Simulation summary

GGA-PBEsol gives a two-dimensional structure of thallous oxide (remark: without LO-TO splitting) a highest Γ-point phonon frequency of 398 cm⁻¹.
PET-OMAD-S (machine-learned potential) predicts that AlBi5Y4 in I4/m (remark: without LO-TO splitting) has a highest Γ-point phonon frequency of 158 cm⁻¹.
PET-OMat-S (machine-learned potential) gives HfZr<sub>4</sub>Ag in P4/mmm (remark: without LO-TO splitting) a highest Γ-point phonon frequency of 182 cm⁻¹.
PET-OMat-S (machine-learned potential) predicts that HfAl<sub>3</sub>C<sub>2</sub>N<sub>2</sub> in C2/m (remark: without LO-TO splitting) has a highest Γ-point phonon frequency of 714 cm⁻¹.
GGA-PBEsol gives NaScS2 in R-3m (+3% uniaxial strain along [11-20]) (remark: without LO-TO splitting) a highest Γ-point phonon frequency of 331 cm⁻¹.
rev-vdW-DF2 predicts that PdSBr in C2/m (remark: without LO-TO splitting) has a highest Γ-point phonon frequency of 413 cm⁻¹.
GGA-PBEsol predicts that GaP in R-3m (remark: without LO-TO splitting) has a highest Γ-point phonon frequency of 459 cm⁻¹. In experiments on GaP (F-43m), the highest zone-centre phonon is 366 cm⁻¹ (300 K, infrared reflectivity).
GGA-PBEsol predicts that Sc<sub>2</sub>IrCo in P4/mmm (remark: without LO-TO splitting) has a highest Γ-point phonon frequency of 292 cm⁻¹.
PET-OMat-S (machine-learned potential) predicts that Zr<sub>5</sub>IrIn<sub>4</sub> in P4/mmm (remark: without LO-TO splitting) has a highest Γ-point phonon frequency of 198 cm⁻¹.
rVV10 gives C<sub>10</sub>H<sub>16</sub>N<sub>4</sub>O<sub>4</sub> in P2<sub>1</sub>/c (at p = 1 GPa) (remark: without LO-TO splitting) a highest Γ-point phonon frequency of 3122 cm⁻¹.
GGA-PBEsol gives VZn<sub>5</sub>Ag<sub>2</sub> in I4/mmm (remark: without LO-TO splitting) a highest Γ-point phonon frequency of 245 cm⁻¹.
rVV10 gives C<sub>20</sub>H<sub>10</sub>Cl<sub>8</sub>O<sub>4</sub> in P-1 (remark: without LO-TO splitting) a highest Γ-point phonon frequency of 3138 cm⁻¹.
PET-OMat-S (machine-learned potential) predicts that MgPdBN in P4/nmm (remark: without LO-TO splitting) has a highest Γ-point phonon frequency of 1431 cm⁻¹.
GGA-PBEsol gives perovskite potassium trifluorozincate (-1.2% biaxial strain parallel to (110)) (remark: without LO-TO splitting) a highest Γ-point phonon frequency of 456 cm⁻¹. In the lab, unstrained KZnF3 (Pm-3m) shows a highest zone-centre phonon of 408.1 cm⁻¹ (single crystal, infrared reflectivity at room temperature).
BEEF-vdW gives C18H10Cl2N2O4 in P21/c (at 6 GPa) (remark: without LO-TO splitting) a highest Γ-point phonon frequency of 3265 cm⁻¹.
PET-OMat-S (machine-learned potential) predicts that Co5Pd in P-3m1 (remark: without LO-TO splitting) has a highest Γ-point phonon frequency of 261 cm⁻¹.
MACE-MPA-0 (machine-learned potential) predicts that Al<sub>4</sub>Te<sub>3</sub>O<sub>3</sub> in Cm (remark: without LO-TO splitting) has a highest Γ-point phonon frequency of 632 cm⁻¹.
GGA-PBEsol predicts that MgBeHg<sub>2</sub>Te<sub>4</sub> in P3m1 (remark: without LO-TO splitting) has a highest Γ-point phonon frequency of 449 cm⁻¹.
MACE-MPA-0 (machine-learned potential) gives Sr2CoZnO2Te2 in P3m1 (remark: without LO-TO splitting) a highest Γ-point phonon frequency of 520 cm⁻¹.
r2SCAN meta-GGA gives antiperovskite La<sub>3</sub>InN in Pm-3m (+4.5% biaxial strain parallel to (001)) (remark: without LO-TO splitting) a highest Γ-point phonon frequency of 323 cm⁻¹.
GGA-PBEsol predicts that Fe6PtPdNi2 in P4mm (remark: without LO-TO splitting) has a highest Γ-point phonon frequency of 299 cm⁻¹.
DFT-LDA gives Ti<sub>2</sub>CrIr<sub>2</sub>NiAl<sub>2</sub> in P-4m2 (remark: without LO-TO splitting) a highest Γ-point phonon frequency of 362 cm⁻¹.
GGA-PBEsol gives Al2PAs in Pmn21 (+2.4% uniaxial strain along [010], other dimensions held) (remark: without LO-TO splitting) a highest Γ-point phonon frequency of 426 cm⁻¹.
MACE-MPA-0 (machine-learned potential) gives Lu<sub>3</sub>Al<sub>7</sub> in Cmmm (remark: without LO-TO splitting) a highest Γ-point phonon frequency of 273 cm⁻¹.
MACE-MPA-0+D3(BJ) (machine-learned potential) gives In<sub>3</sub>Ga<sub>3</sub>S<sub>2</sub>Te<sub>4</sub> in Cm (remark: without LO-TO splitting) a highest Γ-point phonon frequency of 282 cm⁻¹.
PET-OMat-S (machine-learned potential) predicts that Sr<sub>3</sub>SnGe<sub>5</sub>P<sub>6</sub> in Cm (remark: without LO-TO splitting) has a highest Γ-point phonon frequency of 279 cm⁻¹.
GGA-PBEsol gives Mg<sub>3</sub>Hg<sub>3</sub>Se<sub>5</sub>Te in P3m1 (remark: without LO-TO splitting) a highest Γ-point phonon frequency of 292 cm⁻¹.
r2SCAN meta-GGA gives Ca<sub>2</sub>MgAu<sub>2</sub> in Immm (remark: without LO-TO splitting) a highest Γ-point phonon frequency of 248 cm⁻¹.
r2SCAN+D3(BJ) gives C<sub>2</sub>H<sub>9</sub>N<sub>11</sub>O<sub>8</sub> in C2/c (at p = 2 GPa) (remark: without LO-TO splitting) a highest Γ-point phonon frequency of 3622 cm⁻¹.
SevenNet-l3i5 (machine-learned potential) predicts that SmLa<sub>2</sub>O<sub>4</sub>Cl in P4/mmm (remark: without LO-TO splitting) has a highest Γ-point phonon frequency of 520 cm⁻¹.
DFT-LDA predicts that ReCoIn in I4mm (remark: without LO-TO splitting) has a highest Γ-point phonon frequency of 269 cm⁻¹.
PET-OMat-S (machine-learned potential) gives In<sub>2</sub>Ga<sub>5</sub>P<sub>6</sub>Sb in R3m (remark: without LO-TO splitting) a highest Γ-point phonon frequency of 359 cm⁻¹.